Calculated properties

DFT-LDA run on CuFe in P4/mmm, #123 finished: volume = 11 Å³/atom
PET-OMAD-S (machine-learned potential) run on BAlIn2Sb2As2 in Amm2, #38 finished: volume = 25 Å³/atom
DFT (PBEsol) run on MoVW2Si8 in P-1, #2 finished: volume = 13 Å³/atom
MACE-MPA-0 (machine-learned potential) run on PtPd3Se4S4 in P-1, #2 (remark: doubtful: it relaxed to a cell whose proportions differ from the given one's by over 8%) finished: volume = 24 Å³/atom
DFT (PBEsol) run on GaBAl2As2Sb2 in Cm, #8 finished: volume = 23 Å³/atom
DFT (PBEsol) run on Pt3Pd5Ge4Si4 in Pm, #6 finished: volume = 15 Å³/atom
DFT (PBE) run on orthorhombic PtGe finished: volume = 17 Å³/atom [observed: volume 16.14 Å³/atom (diffraction)]
DFT (PBEsol) run on rock-salt MnO (remark: not the ground state) finished: volume = 10 Å³/atom [observed: volume 11.02 Å³/atom (diffraction)]
DFT (PBE) run on Ti2PbSrO6 in P4mm, #99 finished: volume = 13 Å³/atom
SevenNet-0 (machine-learned potential) run on Mn in Im-3m, #229 finished: volume = 11 Å³/atom [observed: Mn (I-43m): volume 12.20 Å³/atom (diffraction)]
DFT (PBEsol) run on chalcopyrite GaAgS2 in I-42d, #122 finished: volume = 21 Å³/atom [observed: volume 21.15 Å³/atom (diffraction)]
DFT (PBEsol) run on rock-salt PbSe in Fm-3m finished: volume = 28 Å³/atom [observed: volume 28.71 Å³/atom (diffraction)]
CHGNet 0.3.0 (machine-learned potential) run on HfMoO5 in Pm finished: volume = 14 Å³/atom
DFT (PBE) run on GaAs in P6_3/mmc, #194 finished: volume = 20 Å³/atom [observed: GaAs (F-43m): volume 22.59 Å³/atom (diffraction)]
DFT (r2SCAN) run on GaIn2P3 in P3m1, #156 finished: volume = 24 Å³/atom
DFT (PBEsol) run on beta-PbF2 finished: volume = 17 Å³/atom [observed: volume 18.02 Å³/atom (diffraction)]
DFT (PBEsol) run on In3GaPSb3 in Pmm2 finished: volume = 31 Å³/atom
PET-OMat-S (machine-learned potential) run on Au3Co in Pm-3m, #221 (remark: not the ground state) finished: volume = 17 Å³/atom
PBE+D3 run on KCsBr2 in P4/mmm, #123 finished: volume = 38 Å³/atom
PET-OMat-S (machine-learned potential) run on VTaTi2Ge2Si6 in C2, #5 finished: volume = 14 Å³/atom
DFT (r2SCAN) run on ZnHgSeTe in R3m finished: volume = 29 Å³/atom
DFT (PBE) run on In4SbAs3 in P-43m, #215 finished: volume = 31 Å³/atom
DFT (PBE) run on TiGeO4 in Cmmm finished: volume = 10 Å³/atom
DFT (PBEsol) run on WZrSi in P-62m, #189 finished: volume = 16 Å³/atom